crystal & space group & system & method & remark & result & measured \\
\hline
Ca$_4$Pt & No. 221 & - & DFT (LDA) & - & mean atomic volume 32.9 Å^3/atom & - \\
Pd$_3$Pt$_5$ & No. 38 & - & PET-OMAD-S (machine-learned potential) & - & enthalpy of formation 0.01 eV atom⁻¹ & - \\
c-boron monoarsenide & - & +2% biaxial strain in the (110) plane & GFN1-xTB (tight binding) & - & E(ε) − E(0) 11.99 meV per atom; direction-averaged in-plane stress σ$_{ip}$ (positive for tension) 7.098 GPa & - \\
TiAuZn$_2$ & No. 123 & - & HISS+SOC & - & mean density of states in a window of roughly ±0.2 eV centred on E$_F$ 0.434 states/eV per atom; average electron speed at the Fermi level 6.598 10⁵ m/s & - \\
GaAlAsBi & No. 156 & - & PET-OMAD-S (machine-learned potential) & - & arithmetic mean of the Voigt and Reuss shear moduli 22.76 GPa; isotropic Young's modulus in the Voigt–Reuss–Hill (VRH) scheme 59.31 GPa; elastic constant C$_{11}$ 77.97 GPa; elastic constant C$_{12}$ 38.18 GPa; elastic constant C$_{13}$ 30.28 GPa; elastic constant C$_{33}$ 99.36 GPa & - \\
Sc$_3$CuO$_6$ & No. 2 & +1.5% biaxial strain in the (010) plane & DFT (r2SCAN) & without LO-TO splitting & maximum zone-center phonon frequency (no LO-TO splitting) 674 cm-1 & - \\
aluminium niobate (AlNbO$_4$) & No. 119 & +2% biaxial strain in the (001) plane, other dimensions held & hybrid DFT (HSE06) & - & calculated smallest valence-to-conduction band gap at the same k-point 3.266 eV & - \\
8H-ZnS & P63mc & - & HISS+SOC & - & calculated smallest valence-to-conduction band gap at the same k-point 3.908 eV & band gap 3.83 eV (8H) \\
Mg2Al2S2Se3 & P-3m1 & - & rVV10 & - & enthalpy of formation -1.19 eV atom⁻¹ & - \\
TaWMo4 & P-3m1 & - & rSCAN & doubtful: it includes the strain energy of another functional's geometry & enthalpy of formation -0.08 eV atom⁻¹ & - \\
Cs$_2$RbSbF$_6$ & No. 225 & - & hybrid DFT (HSE06) & without LO-TO splitting & maximum zone-center phonon frequency (no LO-TO splitting) 456 cm-1 & - \\
LaBiAl2O6 & Imm2 & +1.5% uniaxial strain along [100] & DFT-PBEsol & without LO-TO splitting & maximum zone-center phonon frequency (no LO-TO splitting) 722 cm-1 & - \\
RbPtO$_6$Cl & No. 149 & -0.5% uniaxial strain along [0001] & hybrid DFT (HSE06) & - & calculated smallest valence-to-conduction band gap at the same k-point 3.424 eV & - \\
Mg$_3$Zn$_3$SSe$_2$Te$_3$ & No. 6 & - & r2SCAN-L & doubtful: it includes the strain energy of another functional's geometry & excess enthalpy over a mechanical mixture of Pm Zn$_6$SSe$_2$Te$_3$ and Pm Mg$_6$SSe$_2$Te$_3$ 12.34 meV per atom & - \\
BaSr$_2$Sb$_2$ & No. 164 & - & DFT-PBEsol & - & lowest zone-centre optic mode frequency (negative when imaginary) 71.33 cm-1 & - \\
VRhSb & No. 216 & at 7.5 GPa & TM & - & net magnetic moment μ 0.33 μ_B/atom & - \\
AgNiP & F-43m & - & DFT (r2SCAN) & - & mean density of states in a window of roughly ±0.2 eV centred on E$_F$ 0.635 states/eV per atom; average electron speed at the Fermi level 6.141 10⁵ m/s; direction-averaged Drude plasma frequency 6.572 eV; orientation-averaged ρλ product 7.152 10⁻¹⁶ Ω m² & - \\
lithium niobate-type magnesium metatitanate & - & -1% biaxial strain in the (10-10) plane & hybrid DFT (HSE06) & - & mean atomic volume 10.0 Å^3/atom & unstrained MgTiO3 (R-3): volume 10.25 Å³/atom (diffraction) \\
Ag$_4$Cl$_3$Br & No. 221 & - & DFT (r2SCAN) & - & enthalpy of formation -0.61 eV atom⁻¹ & - \\
magnesium sulphate (MgSO$_4$) & No. 82 & - & DFT (r2SCAN) & - & mean atomic volume 17.0 Å^3/atom & MgSO4 (Pnma): volume 11.35 Å³/atom (293 K, diffraction) \\
Mg$_4$ZnGa & No. 97 & - & hybrid DFT (HSE06) & - & bulk modulus B$_0$ 47 GPa & - \\
YCu$_3$Al$_2$ & No. 191 & - & hybrid DFT (HSE06) & - & mean density of states in a window of roughly ±0.2 eV centred on E$_F$ 0.338 states/eV per atom & - \\
CaNi$_3$ZnAl & No. 10 & -1% uniaxial strain along [100] & PET-OMat-S (machine-learned potential) & without LO-TO splitting & maximum zone-center phonon frequency (no LO-TO splitting) 366 cm-1 & - \\
CdZn$_4$S$_4$Te & No. 160 & - & DFT (r2SCAN) & - & enthalpy of formation -0.82 eV atom⁻¹ & - \\
BaCaTiSnO$_6$ & No. 216 & - & vdW-DF2 & - & mean atomic volume 14.0 Å^3/atom & - \\
LaNiZnGe$_2$ & No. 119 & on the lattice of LaPdZnGe2 & rSCAN & - & mean density of states in a window of roughly ±0.2 eV centred on E$_F$ 0.303 states/eV per atom & - \\
LaAuS$_2$ & No. 12 & - & LDA (VWN) & - & effective mass of electrons 0.44 m₀ & - \\
NaCl-type gallium(II) telluride & - & - & DFT-PBEsol & - & mean atomic volume 24.5 Å^3/atom & GaTe (C2/m): volume 29.94 Å³/atom (diffraction) \\
Sr$_2$Au & No. 140 & - & PET-MAD-S 1.6 (machine-learned potential) & - & lowest zone-centre optic mode frequency (negative when imaginary) 38.56 cm-1 & - \\
K$_3$AgBr$_3$I & No. 8 & - & optB88-vdW & - & enthalpy of formation -1.80 eV atom⁻¹ & - \\
SnGe3O6 & R3 & at 0.5 GPa & hybrid DFT (HSE06) & - & calculated band-gap energy 3.87 eV & - \\
BaCuNiGa & No. 160 & - & DFT (LDA) & - & mean atomic volume 20.3 Å^3/atom & - \\